| Crystal | Space group | Case | Functional | Remark | Result | observed |
|---|---|---|---|---|---|---|
| manganese disilicide | No. 181 | - | PET-OMat-S (machine-learned potential) | - | volume 12 Å^3/atom | - |
| Zr5VC2N4 | P-6m2 | - | DFT-LDA | doubtful: it includes the strain energy of another functional's geometry | heat of formation -1.5 eV/atom | - |
| magnesium lead zinc selenide (MgPbZnSe3) | No. 156 | keeping the MgHgZnSe3 lattice | r2SCAN meta-GGA | - | lowest q = 0 optical phonon frequency ν_opt (minus sign if imaginary) -25.74 cm^-1 | - |
| vanadium oxide (V2O) | No. 164 | - | HSE06 hybrid DFT | - | volume 10 Å^3/atom | - |
| Ca2ScWS3O3 | No. 1 | - | PET-OMAD-S (machine-learned potential) | - | lowest q = 0 optical phonon frequency ν_opt (minus sign if imaginary) 89.19 cm^-1 | - |
| LaGeAl | No. 194 | - | DFT (PBEsol) | - | ρ_ph(300 K) in the ab plane 32.83 μΩ cm; e-ph resistivity at room temperature (I ∥ c) 57.20 μΩ cm; EPC constant λ 0.193; electron mean free path (EMFP) at room temperature 11.47 nm | LaGeAl (body-centred tetragonal, LaPtSi type, I41md): resistivity 68 μΩ cm (single crystal, 300 K) |
| titanium chromium carbide (TiCrC2) | No. 160 | keeping the TiMoC2 lattice | r2SCAN meta-GGA | - | mean density of states in a window of roughly ±0.2 eV centred on E_F 0.086 states/eV per atom | - |
| LaLuCu2O2Te2 | No. 99 | - | r2SCAN meta-GGA | - | volume 19 Å^3/atom | - |
| Ti3HfCN3 | No. 107 | - | DFT (PBEsol) | - | lowest q = 0 optical phonon frequency ν_opt (minus sign if imaginary) 175.5 cm^-1; ρ_ph(300 K) in the ab plane 15.54 μΩ cm; e-ph resistivity at room temperature (I ∥ c) 25.78 μΩ cm; EPC constant λ 0.549; electron mean free path (EMFP) at room temperature 5.071 nm | - |
| Co4N | Pm-3m | +1.5% biaxial strain in the (111) plane | r2SCAN+SOC | - | magnetization M 1.3 Bohr magnetons per atom | - |
| Cs3RbMg4Bi4 | I4mm | - | MACE-MPA-0 (machine-learned potential) | - | v_t (polycrystal) 1.423 km/s; Θ_D (elastic) 138.6 K | - |
| intermetallic Hf2CuAl | No. 38 | - | HSE06 hybrid DFT | - | lowest q = 0 optical phonon frequency ν_opt (minus sign if imaginary) 106.2 cm^-1 | - |